First-principles data

1. Au2HgSnTe4 (I-42m): r2SCAN+SOC ΔEf -0.12 eV atom⁻¹
2. CoPt2Ni (P2/m): r2SCAN ΔEf -0.10 eV atom⁻¹
3. Al4P3As (Pmm2): PET-OMat-S (machine-learned potential) bulk modulus B0 79 GPa
4. BaMgO2 (P4/nmm): SevenNet-l3i5 (machine-learned potential) (remark: doubtful: the cell is unstable against strain in DFT) elastic constant C11 95.64 GPa, elastic constant C12 157.2 GPa, elastic constant C13 42.95 GPa, elastic constant C33 157.8 GPa, elastic constant C44 37.59 GPa
5. PSCl (P3m1): r2SCAN+D3(BJ) cell volume per atom 20.3 Å^3/atom
6. Ga2Al2N3Sb (Cmm2): r2SCAN ΔEf -0.31 eV atom⁻¹
7. alpha-TiAu: LDA electronic density of states near the Fermi level (within about 0.2 eV) 0.511 states/eV per atom, mean Fermi velocity ⟨vF⟩ 4.322 10⁵ m/s
8. SrCaO2 (P4/mmm): PBEsol calculated Eg^dir 3.232 eV
9. SnReS3Se (P3m1): HSE06+D3(BJ) calculated energy band gap 0.00 eV
10. Mg2GeO4 (Imma), -1% uniaxial strain parallel to [001]: HSE06 (remark: without LO-TO splitting) top zone-centre optical mode 815 cm^-1 [experiment: unstrained Mg2GeO4 (Fd-3m): highest zone-centre phonon 777 cm⁻¹ (powder, Raman)]
11. CrAl5 (P6322): PBEsol cell volume per atom 14.4 Å^3/atom
12. Ba2AlTaO6 (Fm-3m), +1.5% uniaxial strain parallel to [001]: HSE06 calculated energy band gap 4.71 eV
13. Tl2FBr (R-3m): HSE06 calculated Eg^dir 2.920 eV
14. SrZrO3 (C2/m): PET-OMat-S (machine-learned potential) cell volume per atom 15.7 Å^3/atom [experiment: SrZrO3 (Pnma): volume 13.79 Å³/atom (diffraction)]
15. Cs6OTeS (P3m1): optPBE-vdW ΔEf -1.16 eV atom⁻¹
16. Al2TaC3 (P-3m1), -2% (10-10) biaxial strain: r2SCAN (remark: without LO-TO splitting) top zone-centre optical mode 706 cm^-1
17. AcZn2VN4 (I-42m): r2SCAN+rVV10+SOC cell volume per atom 13.1 Å^3/atom
18. NaMgAgF6 (P312), fixed NaMgCuF6 cell: PBEsol (remark: doubtful: the cells may be in different spin or electronic states, so their differences needn't come from the stated change) lowest optical phonon frequency at Γ (imaginary shown as negative) -50.83 cm^-1
19. Ba2HfZrO6 (Fm-3m), at 5 GPa: r2SCAN cell volume per atom 14.3 Å^3/atom
20. AgSc2BiSe2 (I-4m2): r2SCAN calculated energy band gap 1.40 eV
21. CaAg2SiS4 (I222): TM cell volume per atom 20.6 Å^3/atom
22. Ca2AuN (R-3m): PET-OMat-S (machine-learned potential) modulus of rigidity (Hill average) 31.31 GPa, Young's modulus E in the Hill approximation 79.00 GPa, elastic constant C11 102.2 GPa, elastic constant C12 31.15 GPa, elastic constant C13 34.22 GPa, elastic constant C33 93.50 GPa
23. ZrTaS4 (Cm): r2SCAN-L electronic density of states near the Fermi level (within about 0.2 eV) 0.870 states/eV per atom
24. SiC2N4 (Pn-3m): vdW-DF3-opt2 ΔEf -0.19 eV atom⁻¹
25. HfMoGe4 (C2/m), fixed NbMoGe4 cell: r2SCAN-L electronic density of states near the Fermi level (within about 0.2 eV) 0.305 states/eV per atom
26. Nb3CrC4 (Pm-3m): WC net magnetic moment μ 0.26 μ_B/atom
27. Ti2CoNi3Al6 (I4mm): MACE-MPA-0 (machine-learned potential) bulk modulus B0 152 GPa
28. AuZn5 (P-62m), at 2.5 GPa: PET-OMAD-S (machine-learned potential) lowest optical phonon frequency at Γ (imaginary shown as negative) 84.68 cm^-1
29. Sr4Ir2Pt2C3N (Fmmm): PET-OMat-S (machine-learned potential) ΔEf -0.33 eV atom⁻¹
30. CdZn3Se3Te (Cm), -3% uniaxial strain along [001]: Stillinger-Weber (force field) (remark: without LO-TO splitting) top zone-centre optical mode 320 cm^-1
31. Mn3AsTe4 (I-42m): r2SCAN (remark: not the ground state) lowest optical phonon frequency at Γ (imaginary shown as negative) -250.5 cm^-1
32. Pb2Ti3O8 (C2/m): LDA+U calculated energy band gap 2.13 eV